DFT results

Calculations on bcc Ba with LDA yield a volume of 53.8 Å³/atom. Measurements on it find a volume of 62.50 Å³/atom (5 K, diffraction).
With r2SCAN, we obtain for monoclinic Ag3VO4 a volume of 14.4 Å³/atom. When Ag3VO4 (C2/c) is measured, the volume is 14.55 Å³/atom (153 K, diffraction).
With HSE06+D3, we obtain for NaSc(SeO3)2 in Pnma a volume of 13.8 Å³/atom. In the lab, NaSc(SeO3)2 (Pnma) shows a volume of 14.24 Å³/atom (298 K, diffraction).
With BLYP, we obtain for half-Heusler TiNiSn in F-43m a volume of 18.3 Å³/atom. Experiment gives it a volume of 17.47 Å³/atom (diffraction).
Calculations on anti-CdI2-type Ta2C with HSE06 yield a volume of 13.7 Å³/atom. In experiments on it, the volume is 13.77 Å³/atom (293 K, diffraction).
Calculations on cubic SrTiO3 with revPBE+D3 yield a volume of 12.0 Å³/atom. When it is measured, the volume is 11.85 Å³/atom (diffraction).
With PBEsol, we obtain for Nowotny–Juza LiCdP a volume of 18.3 Å³/atom.
With r2SCAN, we obtain for CrB-type ScSi in Cmcm a volume of 18.1 Å³/atom.
Calculations on MgIn2S4 in Imma with PBE0 yield a volume of 22.1 Å³/atom. In the lab, MgIn2S4 (Fd-3m) shows a volume of 21.80 Å³/atom (diffraction).
Calculations on Mn2ZnAs2 in P-3m1 with revPBE yield a volume of 18.7 Å³/atom. As measured, it has a volume of 19.13 Å³/atom (diffraction).
With MS2, we obtain for Cr3Si-type Mo3Al a volume of 15.0 Å³/atom.
With r2SCAN, we obtain for Al3 H6 K1 O14 S2 in R-3m a volume of 9.3 Å³/atom. When Al3 H6 K1 O14 S2 (R-3m) is measured, the volume is 9.32 Å³/atom (diffraction).
With revPBE+D3, we obtain for Heusler Ru2TiSn a volume of 14.9 Å³/atom.
With r2SCAN, we obtain for D024 TiPd3 in P63/mmc a volume of 14.8 Å³/atom. In experiments on TiPd3 (Pm-3m), the volume is 13.94 Å³/atom (diffraction).
With PBEsol, we obtain for Ba2 Ga1 Te5 Y1 in Cmc21 a volume of 34.2 Å³/atom. As measured, it has a volume of 34.73 Å³/atom (153 K, diffraction).
Calculations on B2 HfCo in Pm-3m with LAK yield a volume of 16.8 Å³/atom. Measurements on it find a volume of 15.84 Å³/atom (diffraction).
Calculations on rock salt EuO with vdW-DF-cx yield a volume of 15.5 Å³/atom. As measured, it has a volume of 17.01 Å³/atom (diffraction).
With PBEsol, we obtain for Cs2 In2 O16 Te6 in P-1 a volume of 18.0 Å³/atom. When Cs2 In2 O16 Te6 (P-1) is measured, the volume is 17.95 Å³/atom (298 K, diffraction).
Calculations on orthorhombic ZnSb in Pbca with RPBE yield a volume of 26.2 Å³/atom. When it is measured, the volume is 24.41 Å³/atom (diffraction).
Calculations on demicheleite-(I) (BiSI) in Pnma with r²SCAN+D3 yield a volume of 31.1 Å³/atom. Measurements on it find a volume of 29.62 Å³/atom (diffraction).
With HSE06, we obtain for B5 Ba1 K1 O9 in P21/c a volume of 12.7 Å³/atom. As measured, it has a volume of 12.29 Å³/atom (296 K, diffraction).
Calculations on NaCeP2Se6 in P21/c with PBE yield a volume of 26.6 Å³/atom. Measurements on NaCeP2Se6 (P21/c) find a volume of 25.52 Å³/atom (293 K, diffraction).
Calculations on AuIn2 in Fm-3m with revTPSS yield a volume of 23.1 Å³/atom. Measurements on it find a volume of 22.91 Å³/atom (diffraction).
Calculations on Co2B in I4/mcm with HSEsol yield a volume of 8.4 Å³/atom. Measurements on it find a volume of 8.85 Å³/atom (diffraction).
Calculations on Cl7 Nb3 Se5 in P21/m with rVV10 yield a volume of 25.2 Å³/atom. In the lab, Cl7 Nb3 Se5 (P21/m) shows a volume of 24.81 Å³/atom (diffraction).
Calculations on rock salt PbTe in Fm-3m with r²SCAN+rVV10, at 300 K with vibrations yield a volume of 34.8 Å³/atom. Experimentally, it has a volume of 33.60 Å³/atom (diffraction).
Calculations on Nd2 Te3 in Pnma with MS2 yield a volume of 31.9 Å³/atom. Experiment gives Nd2 Te3 (Pnma) a volume of 31.72 Å³/atom (153 K, diffraction).
With MS2, we obtain for SrC2-I a volume of 18.9 Å³/atom. When SrC2 (I4/mmm) is measured, the volume is 19.09 Å³/atom (diffraction).
With r²SCAN0, we obtain for AlH3 in R-3c a volume of 8.2 Å³/atom. In the lab, AlH3 (Pnnm) shows a volume of 9.52 Å³/atom (293 K, diffraction).
Calculations on Cl5 Hg7 In1 S6 in P-1 with BLYP (remark: it relaxed far from the starting structure) yield a volume of 31.8 Å³/atom. Measurements on it find a volume of 25.02 Å³/atom (293 K, diffraction).
With r²SCAN+rVV10, we obtain for double perovskite Sr2CaWO6 in P21/c a volume of 13.7 Å³/atom. Experimentally, it has a volume of 13.84 Å³/atom (293 K, diffraction).
Calculations on orthorhombic YFeO3 in Pnma with BEEF-vdW yield a volume of 11.6 Å³/atom. In the lab, YFeO3 (Pnma) shows a volume of 11.19 Å³/atom (diffraction).